Computed values

formula	space group	case	method	remark	result	expt.
face-centered cubic cobalt metal	-	biaxially strained by +2.4% in the (001) plane	DFT-PBE	-	average volume per atom 11.2 Å³/atom	unstrained Co (Fm-3m): volume 11.13 Å³/atom (291 K, diffraction)
alpha-tungstia	P4/nmm	biaxially strained by +1.6% in the (001) plane	DFT (LDA)	-	average volume per atom 13.9 Å³/atom	unstrained WO3 (P4/nmm): volume 13.83 Å³/atom (diffraction)
orthorhombic Co1 Rh1 Ru1 Ta1	Pmmm	[010] axis strained uniaxially by -3%	DFT (r2SCAN)	-	N(E) within ~0.2 eV of EF 0.769 states/eV per atom; average Fermi velocity 4.262 10⁵ m/s	-
MgC2	I4/mmm	-	DFT-PBE	without LO-TO splitting	highest phonon wavenumber at q = 0 (without LO–TO splitting) 1891 cm-1	-
SnSi4C5	P3m1	-	MACE-MPA-0 (machine-learned potential)	-	GH 126.0 GPa; E_Hill 310.4 GPa; second-order elastic constant C11 379.4 GPa; second-order elastic constant C12 102.5 GPa; second-order elastic constant C13 81.80 GPa; second-order elastic constant C33 450.1 GPa	-
wurtzite beryllium monoxide	P6_3mc	-	GW (G₀W₀@PBE)	-	calculated E_gap 10.38 eV	band gap 10.6 eV
trigonal ordered In0.5Ga0.5As	P3m1	-	DFT-PBEsol	-	average volume per atom 25.4 Å³/atom	-
W3Ru	P2/m	+1.2% shear strain between [010] and [100]	DFT-PBEsol	-	N(E) within ~0.2 eV of EF 0.867 states/eV per atom; average Fermi velocity 4.448 10⁵ m/s; strain energy 0.819 meV/atom; shear stress component 1.476 GPa	-
hexagonal iron monoselenide	-	-	DFT-PBE	doubtful	calculated density 6.988 g/cc; average nearest-neighbour interatomic distance 2.530 Å; ⟨dNN⟩ (Fe site, 8-fold coordination) 2.538 Å	density 6.7 g/cm³ (hexagonal, 298 K)
tetragonal K1 O6 Sc1 Sn2	P4/mmm	-	DFT-PBEsol	-	calculated E_gap 1.59 eV	-
O4 Pb1 Sn3	-	two-dimensional (2D) nanosheet	DFT (LDA)	doubtful	electron affinity (EA) 2.47 eV	-
orthorhombic boron nitride (BN)	Fmm2	[100] axis strained uniaxially by -2.4%	GFN1-xTB (tight binding)	-	effective mass of electrons 0.93 mₑ	-
hexagonal La1 Os3 Sn2	P6/mmm	-	DFT-PBE	-	calculated E_gap 0.00 eV	-
hexagonal ordered W0.5Mo0.5Te2	P-6m2	-	DFT (LDA)	-	calculated E_gap 0.71 eV	-
orthorhombic Ga2 In1 N4 Y1	Pmmm	-	DFT-PBEsol	doubtful	N(E) within ~0.2 eV of EF 0.127 states/eV per atom	-
In2AlAs3	Cc	+1% biaxial strain in the (010) plane	DFT-PBEsol	-	average volume per atom 26.6 Å³/atom	-
rhombohedral Al1 Ga2 O6 Sc1	R3	-	DFT-PBEsol	-	bulk elastic modulus 208 GPa	-
rhombohedral Au1 In1 O2	R-3m	[11-20] axis strained uniaxially by -3%	SCAN	-	N(E) within ~0.2 eV of EF 0.101 states/eV per atom	-
tetragonal cobaltous fluoride (CoF2)	P4_2/mnm	-	DFT (r2SCAN)	-	GH 36.42 GPa; E_Hill 99.21 GPa; maximum site-projected spin moment 2.742 Bohr magnetons; VRH Poisson's ratio 0.362; speed of sound (longitudinal, polycrystalline) 6.012 km/s	shear modulus 39.2 GPa (single crystal, Voigt-Reuss-Hill average of measured single-crystal constants), ordered moment 2.57 μB (for Co, at a low temperature), Poisson's ratio 0.347 (rutile, 298 K, Hill average from single-crystal elastic constants, ultrasonic pulse), longitudinal speed of sound 5.44 km/s (rutile, polycrystal)
rhombohedral ordered InGa0.5Al0.5O3	R3	-	PBE0@PBE	-	calculated E_gap 4.49 eV	-
Mo2S3Se	P3m1	-	DFT (LDA)	-	directionally averaged hole effective mass (harmonic mean) 0.742 mₑ	-
tetragonal Mg1 Pb2 S6 Sn3	P4/mmm	-	DFT-PBE	-	ΔEf -0.58 eV atom⁻¹	-
monoclinic Pd2 Pt1 Ru1 Si4	Pm	-	PET-OMat-S (machine-learned potential)	-	bulk elastic modulus 159 GPa	-
trigonal Al3 La2 O9 Y1	P-3m1	-	WC	-	calculated E_gap 3.16 eV	-
orthorhombic titanium orthosilicate (TiSiO4)	Cmmm	biaxially strained by +3% in the (001) plane	DFT-PBEsol	-	calculated E_gap 1.17 eV	-
rhombohedral B13 Ge2	R-3m	-	DFT-PBE	-	calculated density 3.383 g/cc; average nearest-neighbour interatomic distance 1.804 Å; cell parameter a 6.311 Å; length of lattice vector c 12.20 Å; ⟨dNN⟩ (Ge site, 4-fold coordination) 2.026 Å	-
trigonal ordered Sn0.25Si0.25Ge0.5	P3m1	33% unlike-species pairs, P3m1 ordering	PET-OMAD-S (machine-learned potential)	-	average volume per atom 24.7 Å³/atom	-
tetragonal cadmium oxyorthosilicate (Cd3SiO5)	P4/nmm	-	MACE-MPA-0+D3(BJ) (machine-learned potential)	-	average volume per atom 13.2 Å³/atom	-
trigonal Hf1 N3 Zr2	P-3m1	-	DFT-PBEsol	-	average volume per atom 11.6 Å³/atom	-
marcasite-type ruthenium diarsenide	-	-	DFT-PBEsol	-	GH 114.9 GPa; E_Hill 281.4 GPa	-
B27 titanium monosilicide	-	biaxially strained by -1.5% in the (001) plane	DFT-PBE	-	cell parameter a 6.436 Å; b-axis length 3.592 Å; length of lattice vector c 5.045 Å; calculated density 4.326 g/cc; average nearest-neighbour interatomic distance 2.469 Å; shortest Si–neighbor distance in the first coordination shell 2.386 Å	TiSi (Pnma): a = 6.55, b = 3.64, c = 4.99 Å (published cell of synthetic TiSi, on the paper's own axes); unstrained TiSi (Pnma): density 4.21 g/cm³ (X-ray)
cubic barium metatitanate	Pm-3m	at a pressure of 4 GPa	DFT (r2SCAN)	-	frequency of the lowest Γ-point optical mode (negative values denote imaginary frequencies) -180.1 cm-1	-